First-principles data

We ran PBEsol on hcp copper and found that its lattice constant a is 2.523 Å, its lattice constant c is 4.121 Å, its density is 9.286 g/cm³, its mean distance to the nearest neighbour is 2.523 Å and its shortest distance between two atoms is 2.523 Å. Experiment gives Cu (Fm-3m) a density of 8.95 g/cm³ (300 K). When neutral interstitial B in WMoSi$_4$ in Pmmn, no. 59 (24-atom simulation cell) is calculated with PBE, the largest shift of a host atom is 0.267 Å. When AuSn$_3$ in P4/mmm, no. 123 is calculated with PBEsol, the lattice constant a is 2.958 Å, the lattice constant c is 11.68 Å, the density is 8.987 g/cm³, the mean distance to the nearest neighbour is 2.779 Å and the shortest distance between two atoms is 2.719 Å. When Al$_4$AsP$_3$ in Cm, no. 8 is calculated with r2SCAN (remark: doubtful), the mean electron effective mass is 0.32 electron masses. We ran r2SCAN on aluminum in R$\bar{3}$m, no. 166 and found that its density of states within about 0.4 eV of the Fermi level is 0.203 states/eV per atom. We ran LDA on Ru replacing Al (site 4 of 4) in Al$_7$InP$_6$As$_2$ in C2, no. 5 (substitution level 1/14) (remark: doubtful: the moment doesn't fit the electron count, so bands are partly filled on this k-mesh) and found that its net spin moment of the cell is 0.555 μB and its largest spin moment on one atom is 0.266 μB. We ran PBEsol on Al2AsP in P-4m2 and found that its volume is 21.7 Å³ per atom. When a neutral Li-site vacancy (next to 4 Au and 4 Li) in Li$_3$Au in Fm$\bar{3}$m, no. 225 (32-atom simulation cell) is calculated with PBE+D3, the density of states within about 0.4 eV of the Fermi level is 0.317 states/eV per atom. When the Mg$_2$Hg$_2$ZnTe$_5$(010) surface in Cm, no. 8 (6.8 Å thick film) is calculated with r2SCAN, the ionization potential is 5.46 eV. We ran PET-OMat-S (machine-learned potential) on the ZrNiGe$_2$(100) surface in Pmn2$_1$, no. 31 (7.9 Å thick film) and found that its surface energy is 1.21 J/m². We ran PBE+D3(BJ) on In2GaSe3 in Cm and found that its computed smallest direct gap is 0.406 eV. When Pt$_2$GeSi in Pmn2$_1$, no. 31 is calculated with PET-OMAD-S (machine-learned potential), the bulk modulus is 175 GPa. When the 2H-silicon(0001) surface (19.1 Å slab, dangling bonds saturated with H) is calculated with HSE06, the computed band gap is 1.23 eV. As measured, bulk Si (4-layer polytype, P63/mmc) has a band gap of 1.2 eV (optical transmission). We ran PBE on the B2 cesium iodide(110) surface (15.9 Å thick film) and found that its electron affinity is 1.40 eV. When CsI (Pm-3m) is measured, the electron affinity is 0.1 eV. We ran PBEsol on Cu replacing Ru (site 2 of 2) in NbRu$_3$ in P4/mmm, no. 123 (1-in-24 doping, with -1.6% equibiaxial strain parallel to (001)) and found that its lattice constant a is 3.788 Å, its lattice constant c is 3.908 Å, its mean distance from the doped site to its 12 nearest neighbours is 2.704 Å and its change in volume per atom is -0.287 %. When MgHg$_3$O$_4$ in P3m1, no. 156 is calculated with MACE-MPA-0 (machine-learned potential), the volume is 16.8 Å³ per atom. When a neutral Si-site vacancy in α-cristobalite silica in P4$_1$2$_1$2, no. 92 (24-atom simulation cell) is calculated with PBE+D4, the net spin moment of the cell is 4 μB and the largest spin moment on one atom is 0.922 μB. We ran PBE on Sc3AlO6 in R3 and found that its lattice constant a is 5.229 Å, its lattice constant c is 13.96 Å, its density is 3.887 g/cm³, its mean distance to the nearest neighbour is 1.989 Å and its mean distance from Sc to its 6 nearest neighbours is 2.137 Å. When alpha-mercurous molybdate is calculated with rev-vdW-DF2, the mean electron effective mass is 0.56 electron masses. When chalcopyrite cadmium germanium arsenide is calculated with HSEsol, the computed band gap is 0.37 eV. In experiments on it, the band gap is 0.53 eV (0 K). We ran r2SCAN+rVV10 on a neutral Mg-on-Si antisite in ringwoodite (magnesium orthosilicate) (56-atom simulation cell) and found that its net spin moment of the cell is 0.000 μB and its largest spin moment on one atom is 0.000 μB. When Ta$_2$Ag$_3$W$_3$ in R$\bar{3}$m, no. 166 is calculated with PET-OMat-S (machine-learned potential), the volume is 17.0 Å³ per atom. When the Cd$_5$SSe$_4$(100) surface in Imm2, no. 44 (6.5 Å thick film) is calculated with r2SCAN, the mean distance to the nearest neighbour is 2.564 Å, the distance between the film's outermost nuclei is 4.677 Å and the shortest distance between two atoms is 2.470 Å. When Ga substituting for Ge in HfGeO4 in I41/a (1 in 4) is calculated with PBEsol, the lattice constant a is 4.869 Å, the lattice constant c is 10.41 Å, the mean distance from the doped site to its 4 nearest neighbours is 1.858 Å and the change in volume per atom is 0.862 %.